compound & symmetry & system & method & remark & result & measured \\
\hline
YAlO$_3$ & R32, No. 155 & neutral vacancy on the yttrium sublattice, 40-atom simulation cell & DFT (LDA) & - & M$_{tot}$ per cell 3 Bohr magnetons; highest spin magnetic moment among all atomic sites 0.443 Bohr magnetons & - \\
TaNO & C2/m, No. 12 & (001) slab, 12.9 Å slab & DFT-PBE & - & mean distance to the closest neighbouring atom 1.947 Å; film thickness measured between the outermost atomic centers 11.18 Å; minimum atomic pair distance r$_{min}$ 1.885 Å & - \\
Sr$_3$Fe$_2$O$_5$Br$_2$ & I4/mmm, No. 139 & cadmium-on-iron substitution, 1 in every 4 substituted & DFT (LDA) & not the ground state; doubtful & mean density of states in a window of roughly ±0.4 eV centred on E$_F$ 0.263 states/eV per atom; spin polarization P close to the Fermi level -28.49 % & - \\
ordered HfS$_{1.5}$Se$_{0.5}$ & Cm, No. 8 & - & PBEsol+D3(BJ) & - & bulk modulus K 47 GPa & - \\
VSn2 & Fddd & - & DFT (LDA) & - & mean density of states in a window of roughly ±0.4 eV centred on E$_F$ 0.667 states/eV per atom & - \\
SnSi4C5 & I-4 & - & DFT-PBEsol & - & lattice parameter a 7.089 Å; c-axis lattice parameter 4.499 Å & - \\
Ru2IrNi2Al5 & P4mm & (110) surface, 6.3 Å film & DFT-PBEsol & - & E$_{surf}$ 2.19 J/m² & - \\
gamma-Ni & - & - & DFT-PBEsol & - & mean density of states in a window of roughly ±0.4 eV centred on E$_F$ 1.470 states/eV per atom; spin polarization P close to the Fermi level -70.64 %; highest spin magnetic moment among all atomic sites 0.701 Bohr magnetons & ordered moment = 0.6 μB (for Ni, reduced to saturation at 0 K) \\
ordered Sb$_2$Te$_{0.25}$S$_{2.75}$ & - & two-dimensional structure & HSE06@PBE & doubtful & ionization potential (IP) 5.40 eV & - \\
PbZrS$_3$ & Pnma, No. 62 & (010) slab, 5.6 Å slab & DFT (LDA) & - & ionization potential (IP) 5.66 eV & - \\
ordered Ga$_{1.5}$Al$_{0.5}$O$_3$ & Cm, No. 8 & neutral vacancy on the gallium sublattice (site 1 of 3), 30-atom simulation cell & DFT-PBE & - & theoretical largest spacing between adjacent energy levels near the Fermi level 2.529 eV; theoretical HOMO-LUMO energy gap ΔE$_{HL}$ 0.000 eV & Ga1.5Al0.5O3 (alloy, monoclinic beta, C2/m): band gap = 5.15 eV (film, XPS energy loss onset) \\
Pb$_2$SnO$_3$ & P2$_1$/m, No. 11 & two-dimensional structure, 2-layer-thick film & DFT (LDA) & - & ionization potential (IP) 4.01 eV & - \\
cubic InP & F$\bar{4}$3m, No. 216 & (110) slab, 8.4 Å slab & PBE+D3(BJ) & - & electron affinity χ 4.04 eV & electron affinity = 4.4 eV ((110) face, derived from the photoelectric threshold) \\
Ta$_2$O$_5$ & Cmmm, No. 65 & - & DFT-r2SCAN & - & theoretical E$_{gap}$ 2.58 eV & Ta2O5 (phase not stated): band gap = 4.0 eV (approximate) \\
HfSiC$_2$ & R3m, No. 160 & (11$\bar{2}$0) slab, 6.6 Å slab & DFT-PBEsol & - & electron affinity χ 3.03 eV & - \\
Li$_5$TlIn & R3m, No. 160 & (11$\bar{2}$0) slab, 9.1 Å slab & WC & - & electron work function 3.42 eV & - \\
BN & P$\bar{6}$m2, No. 187 & two-dimensional structure, 3-layer-thick film & rev-vdW-DF2 & - & ionization potential (IP) 5.95 eV & - \\
TiAg & P4/nmm & - & DFT (LDA) & - & lattice parameter a 2.841 Å; c-axis lattice parameter 7.937 Å & a = 4.11 Å (tP4) \\
In$_3$GaN$_3$As & P3m1, No. 156 & (11$\bar{2}$0) slab, 5.4 Å slab & DFT-PBEsol & - & ionization potential (IP) 4.82 eV & - \\
YAgMg & P31m, No. 157 & neutral antisite magnesium on the silver sublattice, 27-atom simulation cell & rev-vdW-DF2 & - & mean density of states in a window of roughly ±0.4 eV centred on E$_F$ 0.845 states/eV per atom & - \\
ordered Hf$_{0.25}$Zr$_{0.75}$S$_{0.25}$Se$_{1.75}$ & P3m1, No. 156 & - & PBE+D3(BJ) & - & lattice parameter a 3.722 Å; c-axis lattice parameter 24.04 Å & - \\
ordered Hf$_{0.5}$Zr$_{0.5}$O$_2$ & Pc, No. 7 & yttrium-on-zirconium substitution, 1 in every 4 substituted & DFT-r2SCAN & - & lattice parameter a 5.216 Å; b-axis length 5.202 Å; c-axis lattice parameter 5.325 Å; average bond length at the dopant site (7 nearest neighbors) 2.273 Å; relative change in volume per atom 2.326 % & - \\
Cs$_5$Rb$_6$NaO$_{12}$ & Pmm2, No. 25 & - & MACE-MPA-0 (machine-learned potential) & - & highest phonon frequency at q = 0 for the cell used in the calculation 773.1 1/cm & - \\
half-Heusler LuAuSn & - & (110) slab, 4.6 Å slab & DFT-PBE & - & theoretical lowest direct band-gap energy E$_{dir}$ 0.492 eV & - \\